{"compound": "Ca5ZnO6", "space_group": "C2/m, No. 12", "method": "r2SCAN+rVV10", "net magnetic moment [μB/atom]": 0.00}
{"compound": "Ba3PdAs2(10-11)", "space_group": "R-3m, No. 166", "method": "r²SCAN", "surface energy [J/m2]": 0.62}
{"compound": "Pd8Zn2P(20-1)", "space_group": "C2/m, No. 12", "method": "r²SCAN", "remark": "on (20−1), O next to Pd and Zn, H to Pd", "barrier to splitting adsorbed H2O in r2SCAN [eV]": 0.86, "barrier to splitting gaseous H2O in r2SCAN [eV]": 0.34, "energy of H2O's fragments side by side in r2SCAN [eV]": -0.56, "transition-state energy for splitting H2O in r2SCAN [eV]": 0.336}
{"compound": "V2Mo13(010)", "space_group": "P-1, No. 2", "method": "r²SCAN", "work function [eV]": 3.74}
{"compound": "TaGa3(001)", "space_group": "I4/mmm, No. 139", "method": "r²SCAN", "surface energy [J/m2]": 1.36}
{"compound": "Bi3SbTe2", "space_group": "P-3m1, No. 164", "method": "r2SCAN+rVV10", "formation energy [eV/atom]": -0.15}
{"compound": "γ-Fe2WO6", "experiment": "volume = 10.59 Å³/atom (diffraction)", "method": "r2SCAN+U+rVV10", "volume [Å³/atom]": 10.5}
{"compound": "PrSF", "space_group": "P4/nmm, No. 129", "method": "G0W0 from r2SCAN", "remark": "4f levels left out", "calculated excess of the least direct gap over the band gap by G0W0, before the exciton [eV]": 0.00}
{"compound": "AgCd2GaSe2S2", "space_group": "Fmm2", "method": "r2SCAN+rVV10", "shear modulus [GPa]": 16, "Young's modulus [GPa]": 45}
{"compound": "Bi2ZnO5", "space_group": "Pbca, No. 61", "method": "HSE06 with spin-orbit coupling", "calculated band gap [eV]": 1.41}
{"compound": "AgHg2AlSe4", "space_group": "I-42m, No. 121", "system": "N interstitial (N_{i})", "method": "the study of a defect (r2SCAN+rVV10, against HSE06's band edges)", "defect's formation energy in mid-gap, under the growth that favours it [eV]": 3.49, "interstitial's formation energy in mid-gap, from its element [eV]": 2.46}
{"compound": "AgCd7Sn8Sb8As8", "space_group": "P1", "method": "r2SCAN+rVV10", "net magnetic moment [μB/atom]": 0.00}
{"compound": "MnCoAl5", "space_group": "P4/mmm", "method": "r2SCAN with the RPA's correction", "mean energy of a set of vacancies with the RPA's correction [eV]": 0.57}
{"compound": "Na2BaGeO4", "space_group": "P2_13, No. 198", "method": "HSE", "net magnetic moment [μB/atom]": 0.00}
{"compound": "YBi4Te7", "space_group": "P-3m1", "method": "r2SCAN+rVV10", "net magnetic moment [μB/atom]": 0.00}
{"compound": "Sr2LaSbO6", "space_group": "P21/c", "method": "an estimate of Ce³⁺'s light (r2SCAN+U ΔSCF and a learned potential's force constants, scaled to measurement)", "estimated energy of Ce³⁺'s 5d-4f emission [eV]": 2.73}